First-principles data

At the TPSS level, WSe3 in No. 221 shows an average DOS within approximately ±0.2 eV of the Fermi level of 0.725 states/eV per atom.

According to MACE-MPA-0 (machine-learned potential), ordered Mg0.625Zn0.375S in No. 160 (under 10 GPa pressure) has a mean atomic volume of 15.8 A^3/atom.

According to vdW-DF-cx, GePb4C in P3m1 has a theoretical electronic band gap of 0.00 eV.

At the GFN1-xTB (tight binding) level, ordered GaP0.5As0.5 in No. 156 ((10-10)-plane biaxial strain: -3%) shows a mean atomic volume of 22.3 A^3/atom.

According to PBE, VLi5P2O9 in No. 140 ((100)-plane biaxial strain: -0.5%) has a net magnetic moment μ of 0.12 μ_B/atom.

At the PET-OMat-S (machine-learned potential) level, ZrTi2CrN4 in No. 10 shows a softest optical mode frequency at q = 0 (negative if unstable) of 70.28 cm^-1.

According to PBEsol, corundum-type Ga2O3 has a mean atomic volume of 9.7 A^3/atom. As measured, Ga2O3 (C2/m) has a volume of 10.44 Å³/atom (273 K, diffraction).

According to PBE, ordered PtSb0.5As0.5 in No. 187 ((0001)-plane biaxial strain: +2%) (remark: doubtful: the average over energy may be far from the value at the Fermi level itself, and can even change the other way) has an average DOS within approximately ±0.2 eV of the Fermi level of 0.465 states/eV per atom.